Crystal  Symmetry  lab value  Functional  Remark  Average volume per atom [Å³ per atom]
Ag$_2$Mg$_5$Ca  Immm, No. 71  -  PET-OMat-S (machine-learned potential)  -  23.3
cotunnite HfO2  Pnma  HfO2 (P21/c): volume 11.53 Å³/atom (diffraction)  DFT (PBEsol)  -  9.8
AgCu3Ni2Sn2  R-3m  -  DFT (r2SCAN)  -  14.2
orthorhombic CsMnO4  Pnma  volume 19.32 Å³/atom (diffraction)  MACE-MPA-0 (machine-learned potential)  doubtful: it relaxed to a cell whose proportions differ from the given one's by over 8%  20.7